Calculated properties

Calculations on Fe3Co2Ni7 in C2 (+1% biaxial strain in the (001) plane) with PBEsol yield a theoretical band gap of 0.0 eV. With r2SCAN+D3(BJ), we obtain for HfTa2S2Se4 in P3m1 (+1.5% biaxial strain in the (0001) plane) a cell parameter a of 3.522 Å, a lattice parameter c of 19.56 Å, a D_calc of 7.271 g/cm3, an average nearest-neighbor distance of 2.593 Å, a shortest S–neighbor distance in the first coordination shell of 2.556 Å and a longest S–neighbour distance in the first coordination sphere of 2.557 Å. Calculations on W6Cu7 in R-3m with r2SCAN yield a cell parameter a of 4.799 Å, a lattice parameter c of 25.86 Å, a D_calc of 14.95 g/cm3, an average nearest-neighbor distance of 2.485 Å, a shortest W–neighbor distance in the first coordination shell of 2.429 Å and a longest W–neighbour distance in the first coordination sphere of 3.027 Å. Calculations on zircon LuVO₄ ((001) in-plane biaxial strain of -3%) with r2SCAN yield an average volume per atom of 12 Å3/atom. Experiment gives unstrained LuVO4 (I41/amd) a volume of 12.80 Å³/atom (298 K, diffraction). Calculations on TiCr₂Ag₉ in P4/mmm, #123 with PBEsol yield a DOS near E_F (about ±0.4 eV) of 0.597 states/eV per atom, a spin polarization ratio near the Fermi energy of 17.73 % and a largest local spin magnetic moment μ_spin of 3.965 μ_B. With r2SCAN, we obtain for Cu₄HfGeO₈ in C2/m, #12 an average distance from the Cu site to the atoms in its nearest-neighbour shell of 2.034 Å. With r2SCAN, we obtain for Rb₂K₂ZnP₂ in R3̄m, #166 an average volume per atom of 36 Å3/atom. With HSE06+BSE, we obtain for InSnCrCl6 in P3 an exciton binding energy (lowest direct state) of 2.033 eV. With rVV10, we obtain for SiSb in R3m, #160 a compression modulus of 31 GPa. With mBEEF, we obtain for NiAg₆Al in P4/mmm, #123 a DOS near E_F (about ±0.2 eV) of 0.418 states/eV per atom. Calculations on TaMn2Ga in P4/mmm with PBEsol+DMFT yield a largest long-lived d-shell local moment in the paramagnetic state of 1.278 μ_B, a largest instantaneous d-shell magnetic moment of 2.289 μ_B and a mass enhancement factor of 2.766. With r2SCAN-L, we obtain for ScCu4Sn in F-43m a DOS near E_F (about ±0.2 eV) of 0.702 states/eV per atom. Calculations on AgNi₂VS₄ in P4̄2m, #111 with HSE06 yield a net spin moment of 0.2 μB per atom. Calculations on SrPbSCl2 in P2/m with r2SCAN+rVV10 yield a direction-averaged hole mass m_h (harmonic mean) of 1.875 m_0. With MACE-MPA-0 (machine-learned potential), we obtain for Ta3Nb4Co6 in R-3m (-0.75% biaxial strain in the (0001) plane) a strain energy of 1.980 meV atom⁻¹ and an average of the two in-plane principal stresses (tension taken as positive) of -2.946 GPa. With PBEsol, we obtain for WNi₃ in P4/mmm, #123 a ΔH_f of 0.0 eV/atom. With LDA, we obtain for Ti₅ZnGe₂ in I4/mmm, #139 a DOS near E_F (about ±0.2 eV) of 1.020 states/eV per atom. Calculations on Mg₂Hg₃ZnS₆ in P3m1, #156 (external pressure of 0.5 GPa) with PBEsol yield an average volume per atom of 23 Å3/atom. With PET-OMat-S (machine-learned potential), we obtain for Rh₅RuAl₆ in Cmmm, #65 a G_Hill of 112.3 GPa, a Hill-averaged Young's modulus of 282.1 GPa, a Poisson's ratio (Voigt–Reuss–Hill average) of 0.256, a polycrystalline longitudinal sound velocity of 6.547 km/s, a polycrystalline shear wave velocity of 3.750 km/s and a Θ_D (elastic) of 521.3 K. With r2SCAN, we obtain for K₂Ag₂TiS₄ in C2, #5 a D_calc of 3.348 g/cm3, an average nearest-neighbor distance of 2.512 Å, a cell parameter a of 11.48 Å, a b lattice parameter of 12.26 Å, a lattice parameter c of 7.258 Å and an interaxial angle β in the conventional cell of 114.1 degrees. With HSE06, we obtain for Ba₅Ga₆ in P6̄m2, #187 an elastic stiffness c33 of 56.39 GPa, an elastic stiffness c44 of 17.24 GPa, a Poisson's ratio (Voigt–Reuss–Hill average) of 0.223, a polycrystalline longitudinal sound velocity of 3.213 km/s, a polycrystalline shear wave velocity of 1.920 km/s and a Θ_D (elastic) of 201.0 K. With r2SCAN, we obtain for BaAgCrTe₃ in P2₁/m, #11 (spin-paired calculation) an energy difference ΔE relative to the ferromagnetically initialised solution of 2465 meV per Cr atom. Calculations on Rb₂AsGeH in P2₁/m, #11 with PBEsol yield a Θ_D (elastic) of 172.2 K. With PET-OMat-S (machine-learned potential), we obtain for PtSi in P6₃/mmc, #194 (in the PtGe lattice) a G_Hill of 42.15 GPa, a Hill-averaged Young's modulus of 111.4 GPa, an elastic stiffness c11 of 155.1 GPa, an elastic stiffness c12 of 83.74 GPa, an elastic stiffness c13 of 41.29 GPa and an elastic stiffness c33 of 315.9 GPa. With PET-OMat-S (machine-learned potential), we obtain for ZrNi8 in I4/mmm a lowest ω_opt(Γ) (< 0 if imaginary) of 139.8 1/cm. With PBEsol+DMFT, we obtain for Ni3Te2 in Cmcm a largest long-lived d-shell local moment in the paramagnetic state of 0.102 μ_B, a largest instantaneous d-shell magnetic moment of 0.976 μ_B and a mass enhancement factor of 1.464. With SCAN, we obtain for LaRuGeSi in P2₁/m, #11 a DOS near E_F (about ±0.2 eV) of 0.375 states/eV per atom. With HISS, we obtain for La₈Pt₂Se₂TeS₃ in C2/m, #12 a theoretical band gap of 0.0 eV. Calculations on TiZr₂S₅Se in Cm, #8 with LDA (remark: doubtful: it includes the strain energy of another functional's geometry) yield a ΔH_f of -1.6 eV/atom. Calculations on CoB₂ in Pmmn, #59 with vdW-DF-cx yield a theoretical band gap of 0.0 eV. With PBEsol, we obtain for Pd₃CuO in Pm3̄m, #221 a D_calc of 9.790 g/cm3, an average nearest-neighbor distance of 2.206 Å, a cell parameter a of 4.074 Å and a ⟨d⟩ from the Pd site to its 2 NNs of 2.037 Å. With MACE-MPA-0 (machine-learned potential), we obtain for Ta₂Mn₃Al in P4/mmm, #123 ((110) in-plane biaxial strain of -3.6%) a strain energy of 48.76 meV atom⁻¹ and an average of the two in-plane principal stresses (tension taken as positive) of -17.05 GPa.